Simulation summary

Within PET-OMat-S (machine-learned potential), PbSiGe2 (R3m) (remark: without LO-TO splitting) is found to have a maximum zone-center phonon frequency (no LO-TO splitting) of 347 1/cm.
Within PET-OMat-S (machine-learned potential), CdSnSeTe (Pmm2) (with the lattice vectors of CdZnSeTe) (remark: without LO-TO splitting) is found to have a maximum zone-center phonon frequency (no LO-TO splitting) of 223 1/cm.
Within RPBE, Zn5Se2Te3 (I-4m2) (remark: without LO-TO splitting) is found to have a maximum zone-center phonon frequency (no LO-TO splitting) of 214 1/cm.
Ta4CN3 (P-3m1) was studied in MACE-MPA-0 (machine-learned potential) (remark: without LO-TO splitting), where its maximum zone-center phonon frequency (no LO-TO splitting) equals 526 1/cm.
Within optB88-vdW, NaYAsBr (P4/mmm) (-2% biaxial strain in the (001) plane) (remark: without LO-TO splitting) is found to have a maximum zone-center phonon frequency (no LO-TO splitting) of 216 1/cm.
A free-standing 2D crystal of tungsten telluride WTe2 (biaxially strained in plane by +3%) was studied in DFT-PBEsol (remark: without LO-TO splitting), where its maximum zone-center phonon frequency (no LO-TO splitting) equals 243 1/cm.
the zirconium niobium silicide ZrNb3Si4 (Pmmm) was studied in PET-OMat-S (machine-learned potential) (remark: without LO-TO splitting), where its maximum zone-center phonon frequency (no LO-TO splitting) equals 389 1/cm.
Within DFT-PBEsol, CoAg2Al (P3m1) (remark: without LO-TO splitting) is found to have a maximum zone-center phonon frequency (no LO-TO splitting) of 330 1/cm.
When BiSBr (Pnma) is measured, the highest zone-centre phonon is 287 cm⁻¹ (at room temperature, by Raman spectroscopy, on crystals). demicheleite-(Br) (BiSBr) (-1.5% isotropic strain within the (100) plane) was studied in PBE+D3(BJ) (remark: without LO-TO splitting), where its maximum zone-center phonon frequency (no LO-TO splitting) equals 288 1/cm.
the potassium lanthanum chromium oxide KLaCr2O6 (P4/mmm) (P = 2 GPa) was studied in DFT-PBE (remark: without LO-TO splitting), where its maximum zone-center phonon frequency (no LO-TO splitting) equals 551 1/cm.
Sb2AlP3 (P3m1) was studied in PET-OMat-S (machine-learned potential) (remark: without LO-TO splitting), where its maximum zone-center phonon frequency (no LO-TO splitting) equals 483 1/cm.
Bi3Sb (R3m) (+1.5% biaxial strain in the (0001) plane) was studied in DFT-PBEsol (remark: without LO-TO splitting), where its maximum zone-center phonon frequency (no LO-TO splitting) equals 124 1/cm.
HfNb3O8 (Cmmm) was studied in MACE-MPA-0 (machine-learned potential) (remark: without LO-TO splitting), where its maximum zone-center phonon frequency (no LO-TO splitting) equals 573 1/cm.
the zirconium titanium molybdenum silicide ZrTiMo2Si8 (Pm) was studied in PET-OMAD-S (machine-learned potential) (remark: without LO-TO splitting), where its maximum zone-center phonon frequency (no LO-TO splitting) equals 432 1/cm.
the cadmium mercury telluride CdHgTe2 (P-4m2) (+2% [100] uniaxial strain) was studied in Stillinger-Weber (force field) (remark: without LO-TO splitting), where its maximum zone-center phonon frequency (no LO-TO splitting) equals 192 1/cm.
Within r2SCAN+rVV10, the zirconium telluride ZrTe2 (P-3m1) (remark: without LO-TO splitting) is found to have a maximum zone-center phonon frequency (no LO-TO splitting) of 216 1/cm.
MgPb (Pmma) (+3% biaxial strain in the (001) plane) was studied in DFT-PBEsol (remark: without LO-TO splitting), where its maximum zone-center phonon frequency (no LO-TO splitting) equals 182 1/cm.
Within SevenNet-l3i5 (machine-learned potential), TaSi7C4Ge4 (P3m1) (remark: without LO-TO splitting) is found to have a maximum zone-center phonon frequency (no LO-TO splitting) of 836 1/cm.
Within PET-OMat-S (machine-learned potential), Ga2Al2AsSb3 (R3m) (-1.5% [0001] uniaxial strain) (remark: without LO-TO splitting) is found to have a maximum zone-center phonon frequency (no LO-TO splitting) of 328 1/cm.
Cd2SeTe (P3m1) was studied in DFT-PBE (remark: without LO-TO splitting), where its maximum zone-center phonon frequency (no LO-TO splitting) equals 164 1/cm.
Within DFT-PBEsol, KGe2Br5 (I4/mcm) (remark: without LO-TO splitting) is found to have a maximum zone-center phonon frequency (no LO-TO splitting) of 216 1/cm.
Within GFN1-xTB (tight binding), In2PAs (P-4m2) (+2.25% shear strain between [001] and [100]) (remark: without LO-TO splitting) is found to have a maximum zone-center phonon frequency (no LO-TO splitting) of 329 1/cm.
FeCoNi2 (Cmmm) was studied in EAM (force field) (remark: without LO-TO splitting), where its maximum zone-center phonon frequency (no LO-TO splitting) equals 313 1/cm.
In experiments on InS (Pnnm), the highest zone-centre phonon is 317.6 cm⁻¹ (single crystal, 300 K, Raman scattering). Within DFT-PBEsol, InS (I4/mcm) (remark: without LO-TO splitting) is found to have a maximum zone-center phonon frequency (no LO-TO splitting) of 332 1/cm.
Within GFN1-xTB (tight binding), rock-salt TiN (Fm-3m) (-1% biaxial strain in the (001) plane) (remark: without LO-TO splitting) is found to have a maximum zone-center phonon frequency (no LO-TO splitting) of 312 1/cm.
In5GaAs5Sb (P3m1) was studied in PET-MAD-S 1.6 (machine-learned potential) (remark: without LO-TO splitting), where its maximum zone-center phonon frequency (no LO-TO splitting) equals 246 1/cm.
SnSi2Ge3 (Cc) was studied in DFT-PBE (remark: without LO-TO splitting), where its maximum zone-center phonon frequency (no LO-TO splitting) equals 384 1/cm.
In the lab, WSSe (Janus 2H-type monolayer, P3m1) shows a highest zone-centre phonon of 423 cm⁻¹ (monolayer, 10 K, Raman). WSSe (P-3m1) (+1.5% [11-20] uniaxial strain, lateral dimensions fixed) was studied in GFN1-xTB (tight binding) (remark: without LO-TO splitting), where its maximum zone-center phonon frequency (no LO-TO splitting) equals 422 1/cm.
Within GFN1-xTB (tight binding), Ge3Si5 (Amm2) (+1% isotropic strain within the (100) plane) (remark: without LO-TO splitting) is found to have a maximum zone-center phonon frequency (no LO-TO splitting) of 426 1/cm.
Within SevenNet-0 (machine-learned potential), GeSi6C7 (R3m) (remark: without LO-TO splitting) is found to have a maximum zone-center phonon frequency (no LO-TO splitting) of 833 1/cm.
HgZn2SeTe2 (P3m1) (+1.5% isotropic strain within the (10-10) plane) was studied in DFT-PBEsol (remark: without LO-TO splitting), where its maximum zone-center phonon frequency (no LO-TO splitting) equals 207 1/cm.
Within DFT-PBEsol, the magnesium zinc oxide MgZnO2 (P3m1) (-1.5% isotropic strain within the (0001) plane) (remark: without LO-TO splitting) is found to have a maximum zone-center phonon frequency (no LO-TO splitting) of 549 1/cm.